Computed values

1. CsVS2O8 (P-3, no. 147): PBE0-1/3 (remark: doubtful) calculated widest gap near the Fermi level 5.325 eV
2. paratellurite (tellurium(IV) oxide), phosphorus dopant on a tellurium site, 1 in every 8 substituted: RS-DDH calculated widest gap near the Fermi level 2.333 eV, net spin moment of the cell 1 μB, largest spin moment on one atom 0.059 μB [measured: undoped TeO2 (P41212): band gap 3.58 eV (powder, 295 K, diffuse reflectance)]
3. Cd5B3O9F (Cm), neutral O vacancy (site 1 of 5), 36-atom cell: WC calculated widest gap near the Fermi level 1.724 eV, calculated gap between filled and empty levels 1.724 eV
4. Ga3Al5As7Sb (Cm, no. 8): HSE calculated widest gap near the Fermi level 1.635 eV, calculated gap between filled and empty levels 1.635 eV
5. scheelite-type strontium molybdate(VI), barium dopant on a strontium site, 1 in every 8 substituted: HLE16 calculated widest gap near the Fermi level 3.628 eV, calculated gap between filled and empty levels 3.628 eV
6. BaH5O3Br (P4/nmm, no. 129): HSE06+D3(BJ) calculated widest gap near the Fermi level 6.365 eV, calculated gap between filled and empty levels 6.365 eV
7. monoclinic strontium cobalt tungstate, vanadium dopant on a tungsten site, 1 in every 4 substituted: HSE (remark: doubtful) calculated widest gap near the Fermi level 1.114 eV
8. beta-Si3N4 (P63/m), Nb substituting for Si, 16.7% Nb: r2SCAN+rVV10 calculated widest gap near the Fermi level 1.543 eV, calculated gap between filled and empty levels 0.000 eV [measured: undoped Si3N4 (amorphous): band gap 5.0 eV (298 K)]
9. hexagonal GST147: r2SCANh (remark: doubtful) calculated widest gap near the Fermi level 0.658 eV, calculated gap between filled and empty levels 0.658 eV [measured: GeSb4Te7 (amorphous): optical gap 0.5 eV (film, optical transmission)]
10. Sr2InSbO6 (P21/c, no. 14), chlorine dopant on an oxygen site (site 3 of 3), 1 in every 24 substituted: LDA calculated widest gap near the Fermi level 1.552 eV, calculated gap between filled and empty levels 0.000 eV [measured: Sr2InSbO6 (P21/c): optical gap 4.0 eV (roughly, leaving aside a weak absorption at lower energies, at room temperature, by diffuse reflectance, on a powder)]
11. Pb6Sn2Se2AsTe5 (Cm, no. 8), dopants on nearby sites: HSE calculated widest gap near the Fermi level 0.354 eV, calculated gap between filled and empty levels 0.000 eV
12. manganese disulphide (MnS2), neutral manganese vacancy in a sheet, 36-atom supercell: HISS (remark: doubtful) calculated widest gap near the Fermi level 0.331 eV
13. chalcopyrite-type zinc silicon diphosphide, palladium dopant on a zinc site, 1 in every 8 substituted: LDA calculated widest gap near the Fermi level 0.835 eV, calculated gap between filled and empty levels 0.000 eV [measured: undoped ZnSiP2 (I-42d): band gap 2.13 eV (77 K, pseudodirect, possibly indirect or defect-related; E perpendicular to c, absorption)]
14. Cd2Sn2PAs3 (C2, no. 5): HSE calculated widest gap near the Fermi level 0.474 eV, calculated gap between filled and empty levels 0.474 eV
15. CsNa2CuS2 (I4mm): DD-RSH-CAM calculated widest gap near the Fermi level 4.340 eV, calculated gap between filled and empty levels 4.340 eV
16. AgTl2AsSe4 (P1, no. 1): HSE calculated widest gap near the Fermi level 1.528 eV, calculated gap between filled and empty levels 1.528 eV